Task: estimate the LDA result for monoclinic Na2YSbTe4 (P2/m).
Answer: hole effective mass (harmonic mean over directions) 0.295 mₑ

Q: What does HSE give for MoCu (Pnma)?
A: The D(E) averaged from about 0.4 eV below to about 0.4 eV above EF is 0.482 states/eV per atom.

Q: What does MACE-MPA-0 (machine-learned potential) give for rhombohedral ScGaO3 (R-3) (at the lattice parameters of ScAlO3) (remark: without LO-TO splitting)?
A: The maximum zone-center phonon frequency (no LO-TO splitting) is 760 cm^-1.

Q: What does TASK give for trigonal Ba3Ca2Nb4O15 (P3m1)?
A: The hole effective mass (harmonic mean over directions) is 1.837 mₑ.

Task: estimate the GGA-PBEsol result for BaGd2Se3 (C2/m).
Answer: D(E) averaged from about 0.4 eV below to about 0.4 eV above EF 1.714 states/eV per atom and largest atomic spin magnetic moment 6.894 μ_B

Q: What does r²SCAN+rVV10 give for WPt3 (R-3m)?
A: The mean atomic volume is 15 Å³ per atom.

Q: What does BLYP give for orthorhombic Au3AgIn3Sn2 (C2221)?
A: The computed bandgap is 0.0 eV.

Task: estimate the PET-OMat-S (machine-learned potential) result for orthorhombic CoPb2 (Fddd).
Answer: mean atomic volume 22 Å³ per atom

Task: estimate the LDA result for orthorhombic BaCd3O4 (Cmmm).
Answer: D(E) averaged from about 0.2 eV below to about 0.2 eV above EF 0.143 states/eV per atom

Q: What does WC give for NiC2O4 (P21/c) (remark: doubtful: it includes the strain energy of another functional's geometry)?
A: The heat of formation is -1.0 eV/atom.
In the lab, NiC2O4 (P21/c) shows a formation enthalpy of -857.1 kJ/mol (National Bureau of Standards tables' recommended value).

Task: estimate the r²SCAN result for tetragonal PbIn2Te4 (I422).
Answer: heat of formation -0.4 eV/atom

Q: What does GGA-PBEsol give for hexagonal MgNi5 (P-62m)?
A: The heat of formation is 0.0 eV/atom.

Q: What does GFN1-xTB (tight binding) give for TaW7 (C2/m) (+1.6% uniaxial strain along [100])?
A: The mean atomic volume is 17 Å³ per atom.

Task: estimate the MS1 result for MoW2S4Se2 (P-3m1) (remark: doubtful: it includes the strain energy of another functional's geometry).
Answer: heat of formation -0.4 eV/atom

Task: estimate the r²SCAN result for monoclinic ordered Sr0.5Ba0.5O2 (C2) (at the lattice parameters of SrCaO4).
Answer: ⟨dNN⟩ 1.773 Å and mean bond length between the Ba site and its 8 nearest neighbours 2.624 Å

Task: estimate the HSE result for tetragonal MgMnCoPt (P-42m) (biaxial ε∥ = +2%, (100) plane) (remark: doubtful: the cells may be in different spin or electronic states, so their differences needn't come from the stated change).
Answer: spin polarisation of the electronic states near the Fermi level -33.99 %, strain energy Es 4.231 meV per atom and ⟨σ∥⟩ (tension positive) 1.785 GPa

Q: What does HSE06+D3 give for monoclinic C2H6Cd (P21/c)?
A: The computed bandgap is 4.9 eV.

Q: What does PET-OMat-S (machine-learned potential) give for rhombohedral LaInSeTe (R3m)?
A: The Voigt–Reuss–Hill shear modulus is 15.12 GPa, the Young's modulus (Voigt–Reuss–Hill average) is 37.67 GPa, the elastic constant C11 is 49.13 GPa, the elastic constant C12 is 13.55 GPa, the elastic constant C13 is 15.79 GPa and the elastic constant C33 is 35.22 GPa.

Task: estimate the GGA-PBEsol result for body-centered cubic Nb (biaxial ε∥ = +0.8%, (110) plane).
Answer: D(E) averaged from about 0.2 eV below to about 0.2 eV above EF 1.525 states/eV per atom, average Fermi velocity 5.586 10⁵ m/s, strain energy Es 0.698 meV per atom and ⟨σ∥⟩ (tension positive) 0.984 GPa

Q: What does HSE give for cubic AuSnSb (P-43m) (remark: doubtful: it includes the strain energy of another functional's geometry)?
A: The heat of formation is 0.0 eV/atom.

Task: estimate the r²SCAN result for monoclinic Sr2FeNbO6 (C2/m) (remark: not the ground state).
Answer: net magnetization 0.5 Bohr magnetons per atom

Task: estimate the r²SCAN result for MgZn4SSe4 (R3m) (+1.5% biaxial strain in the (10-10) plane, other dimensions held).
Answer: computed lowest direct bandgap 1.867 eV

Q: What does PET-OMat-S+D3(BJ) (machine-learned potential) give for HfO2 (Pca21) (-2.25% uniaxial strain along [001])?
A: The mean atomic volume is 11 Å³ per atom.
Experimentally, unstrained HfO2 (P21/c) has a volume of 11.53 Å³/atom (diffraction).

Task: estimate the MACE-MPA-0 (machine-learned potential) result for cubic Np3Se4 (I-43d) (+2.4% strain applied along the [001] axis).
Answer: strain energy Es 5.214 meV per atom and uniaxial stress (tension positive) 2.867 GPa

Q: What does HSE give for Ag2Te2Se (C2/m) (-4.5% biaxial strain in the (001) plane)?
A: The D(E) averaged from about 0.2 eV below to about 0.2 eV above EF is 0.336 states/eV per atom.

Task: estimate the r²SCAN result for monoclinic Zn2CdHg4STe6 (Cm).
Answer: a-axis lattice constant 14.90 Å, cell length b 4.472 Å, unit-cell edge length c 13.41 Å, mass per unit volume 6.883 g/cm³, ⟨dNN⟩ 2.666 Å and conventional unit-cell parameter β 95.60 deg

Task: estimate the HSE result for Fe6O (P-31m).
Answer: net magnetization 2.6 Bohr magnetons per atom

Q: What does HSE12 give for rhombohedral Mg3Hg4Se7 (R3m)?
A: The computed bandgap is 0.8 eV.

Task: estimate the HSE result for tetragonal K3Na2AuO2Te (P-4m2).
Answer: mass per unit volume 3.552 g/cm³, ⟨dNN⟩ 2.482 Å, a-axis lattice constant 5.135 Å, unit-cell edge length c 9.217 Å and mean bond length between the Na site and its 2 nearest neighbours 2.594 Å

Task: estimate the LDA result for rhombohedral BaHfS3 (R-3) (remark: doubtful).
Answer: hole effective mass (harmonic mean over directions) 0.682 mₑ

Q: What does r²SCAN give for tetragonal Rh2AgCu3 (P4/mmm)?
A: The net magnetization is 0.3 Bohr magnetons per atom.

Q: What does r²SCAN give for tetragonal Mg3La4Ge (P4/mmm) ((110)-plane biaxial strain: +1.5%, cell clamped out of plane)?
A: The computed bandgap is 0.0 eV.